With r²SCAN+rVV10, we obtain for Rb2GdCl5 (space group Cmcm) a calculated bandgap energy of 3.87 eV.
Calculations on Li5AsTe (space group P6_3/mmc) with HSE06 yield a calculated bandgap energy of 2.38 eV.
Calculations on Cu2N2IBr (space group Pmn21) with r2SCAN yield a calculated bandgap energy of 1.94 eV.
Calculations on Li3FeO4 (space group C2) with r²SCAN+U yield a calculated bandgap energy of 0.48 eV.
With PBE, we obtain for Pt3Sb (space group I4/mmm) a calculated bandgap energy of 0.00 eV.
With HSE06, we obtain for Sr2IrH5 (space group I4mm) a calculated bandgap energy of 1.20 eV.
Calculations on SrSb2O6 (space group P63/mcm) with HSE06 yield a calculated bandgap energy of 4.69 eV. In the lab, SrSb2O6 (P-31m) shows a band gap of 5.0 eV (powder, optical).
Calculations on KLa4BiSe8 (space group I-4) with HSE06 yield a calculated bandgap energy of 2.31 eV.
With HSE06, we obtain for Sb2SiO5 (space group Cmc2_1) a calculated bandgap energy of 4.27 eV.
Calculations on KV(SO4)2 (space group R-3) with HSE06 yield a calculated bandgap energy of 3.35 eV.
With r2SCAN, we obtain for Eu5Nb4O16(AsO4) (space group I41/a) a calculated bandgap energy of 0.79 eV.
Calculations on Bi2O2S (space group Cmce) with HSE06 yield a calculated bandgap energy of 1.58 eV.
With HSE06, we obtain for VMnFeSi (space group F-43m) a calculated bandgap energy of 0.81 eV.
Calculations on MgAl2GeO6 (space group R3) with HSE06 yield a calculated bandgap energy of 6.43 eV.
With r2SCAN, we obtain for Lu2Ni3Ga (space group R-3m) a calculated bandgap energy of 0.00 eV.
Calculations on Li4H2B4O9 (space group C2) with DD-r²SCANH yield a calculated bandgap energy of 11.02 eV.
Calculations on Rb2LiAlF6 (space group Fm-3m) with DD-r²SCANH with spin-orbit coupling yield a calculated bandgap energy of 13.89 eV.
With HSE06, we obtain for SiS2-type BeBr2 a calculated bandgap energy of 6.54 eV.
Calculations on MgBrCl (space group P3m1) with HSE06+D3 yield a calculated bandgap energy of 5.95 eV.
With DD-RSH-CAM, we obtain for LiBH4 (space group Cc) a calculated bandgap energy of 10.14 eV.
Calculations on Tl2HgO2 (space group Pnnm) with HSE06 yield a calculated bandgap energy of 1.31 eV.
With r²SCAN+rVV10, we obtain for NbVO4 (space group I-4) a calculated bandgap energy of 0.12 eV.
With PBE, we obtain for CeV2Si2N (space group P4/mmm) a calculated bandgap energy of 0.00 eV.
With r²SCAN+rVV10, we obtain for chalcopyrite LiGaSe2 a calculated bandgap energy of 2.72 eV. In the lab, it shows a band gap of 3.4 eV (powder, optical band gap).
With r²SCAN+rVV10, we obtain for Lu2TaC2 (space group R-3m) a calculated bandgap energy of 0.00 eV.
With r2SCAN, we obtain for Y2Pt3Si (space group P-1) a calculated bandgap energy of 0.00 eV.
Calculations on ThOsIn (space group Pnma) with r2SCAN yield a calculated bandgap energy of 0.00 eV.
Calculations on LiCaBO3 (space group P-6c2) with r2SCAN yield a calculated bandgap energy of 4.84 eV.
With HSE06, we obtain for SrHgO2 (space group C2/c) a calculated bandgap energy of 4.04 eV.
Calculations on Li2Cu2Nb5S10 (space group Cm) (non-spin-polarized) with r²SCAN+rVV10 yield a calculated bandgap energy of 0.00 eV.
Calculations on Sr2CuO2I (space group R-3m) with HSE06 yield a calculated bandgap energy of 4.06 eV.
With r²SCAN+U, we obtain for KNiCoF6 (space group P4_2/mmc) a calculated bandgap energy of 1.58 eV.